VMn2Ir3Au2 (Pmma, No. 51) / r2SCAN (remark: the magnetic order is undecided) / net magnetic moment μ: 0.00 μB per atom
PbBe4TiO7 (F-43m, No. 216) / an optimally tuned hybrid with spin-orbit coupling / computed energy band gap: 4.55 eV
Li2SrBr4 (Cmc21), (011) surface / r2SCAN / surface energy per unit area: 0.17 J/m²
α-EuB2O4 / r2SCAN (remark: the magnetic order is undecided) / maximum local moment m_max: 6.76 μ_B / saturation magnetisation μ_0M_s: 0.96 T / ferromagnetic stabilization energy relative to the lowest competing magnetic order: 0.0 meV per magnetic atom
CuTaS3 (P-1), interstitial H / a hydrogen-like model (on r²SCAN's band mass) (remark: a hydrogen-like estimate) / donor level below the CBM: 0.00 eV / distance of the deepest charge transition level from the closer band edge: 0.00 eV
Y3Ge2 (R-3, No. 148) / PBEsol / bulk modulus: 68 GPa
TiVN (I-4m2) / r2SCAN / calculated density: 5.34 g/cm^3 / energy relative to the most stable decomposition products: 166 meV per atom / cohesive energy per atom: 5.90 eV/atom / total density of states (TDOS) at E_F: 0.56 per eV per atom
Sc2TiAl6 (I41/amd, No. 141), (112)-oriented surface / r2SCAN / work function Φ: 3.87 eV
FeCo7Si16 (Fm-3m) / r2SCAN / calculated density: 5.06 g/cm^3 / energy relative to the most stable decomposition products: 26 meV per atom / cohesive energy per atom: 5.05 eV/atom / total density of states (TDOS) at E_F: 0.37 per eV per atom
Mn7CrSi16O40 (P1) / r²SCAN+U / heat of formation: -2.78 eV/atom
Cr3BO6 (Pnma, No. 62) / r2SCAN / modulus of rigidity: 123 GPa / E: 310 GPa
Bi4O7 (P-1, No. 2) / r2SCAN / computed E_g (direct): 1.66 eV [expt.: band gap 1.89 eV (optical gap quoted from earlier work)]
ScAlO3 perovskite, interstitial Cl / the study of a defect (r²SCAN, against HSE06's band edges) / E_f(defect) at E_F = (E_V + E_C)/2 for the most favorable chemical potentials: 9.21 eV / formation energy of interstitial Cl at mid-gap, referenced to elemental Cl: 8.01 eV
NbFeAl (Imma) / r2SCAN / atomic volume: 14.5 A^3/atom
Sr4HfIr2TaO12 (P-1, No. 2) / r2SCAN / computed energy band gap: 0.00 eV
CuNi2SnTe2 (P63/mmc, No. 194) / r2SCAN / computed energy band gap: 0.00 eV
CsHg4 (I4/mmm, No. 139), (103)-oriented surface / r2SCAN / adsorption energy of OH calculated with the r²SCAN functional: -0.07 eV
Mg3Mo2O9 (Pnma) / HSEsol / net magnetic moment μ: 0.00 μB per atom
TiFeGe2 (Pbam, No. 55), (001)-oriented surface / r2SCAN / surface energy per unit area: 1.27 J/m²
SrCd2As2 (P-3m1, No. 164) / r²SCAN+rVV10 / net magnetic moment μ: 0.00 μB per atom
CaCo2Si2 (I4/mmm), (001) surface, another cut, no spin / r2SCAN / surface energy per unit area: 1.44 J/m²
CsRbAg2PdTe3 (Pbcm, No. 57), (100)-oriented surface / RPBE (remark: relaxed again to an a axis 7% longer than its try's) / DFT (RPBE) adsorption energy for O*: 1.51 eV
Sr2CdAs2 (Cmc21) / r²SCAN+rVV10 / heat of formation: -1.00 eV/atom
Cs2Zr7Ta2C6Bi4 (R-3, No. 148) / r2SCAN / computed energy band gap: 0.00 eV